Computed values

MACE-MPA-0 (machine-learned potential) run on Hg2Zn3S2Te3 (space group R3m), +1.5% uniaxial strain along [1-100] finished: volume = 28.8 Å³/atom
PBEsol run on monoclinic Al1 Ta2 W8 (space group C2/m) finished: volume = 15.9 Å³/atom
rVV10 run on monoclinic C5 Fe1 O5 (space group C2/c) finished: volume = 15.2 Å³/atom [experimental value: volume 16.01 Å³/atom (diffraction)]
r²SCAN run on orthorhombic Mg2 Pb3 S2 Se3 (space group Imm2), uniaxially strained by -0.75% along [100] finished: volume = 25.0 Å³/atom
PET-OMAD-S (machine-learned potential) run on rhombohedral B3 Ga4 N7 (space group R3m) finished: volume = 9.0 Å³/atom
MACE-MPA-0 (machine-learned potential) run on orthorhombic Al1 Hf2 Zn1 (space group Amm2) finished: volume = 18.5 Å³/atom
PBEsol run on tetragonal Co1 Cr1 (space group P4/mmm) finished: volume = 10.5 Å³/atom
SevenNet-l3i5 (machine-learned potential) run on rhombohedral Ge4 Ru3 (space group R3̄m) finished: volume = 16.3 Å³/atom
PBEsol run on tetragonal Ca3 Pt4 Y1 (space group I4/mmm) finished: volume = 20.3 Å³/atom
SevenNet-l3i5 (machine-learned potential) run on monoclinic C2 Ge1 Si3 (space group Cm) finished: volume = 13.6 Å³/atom
PBEsol run on hexagonal Co2 Ga3 Ru1 Sc3 (space group P6̄2m) finished: volume = 15.3 Å³/atom
PBEsol run on Mg2SnSe4 (space group Fd-3m) finished: volume = 24.5 Å³/atom
Stillinger-Weber (force field) run on orthorhombic Cd2 Hg2 Se1 Te3 (space group Amm2) finished: volume = 32.3 Å³/atom
N12 run on tetragonal Al3 Ni2 (space group I4/mmm), uniaxially strained by +1.2% along [100] finished: volume = 12.2 Å³/atom
BEEF-vdW run on thortveitite-type scandium pyrogermanate (space group C2/m), under 9 GPa finished: volume = 12.2 Å³/atom
PET-OMat-S+D3(BJ) (machine-learned potential) run on zinc blende beryllium selenide finished: volume = 16.7 Å³/atom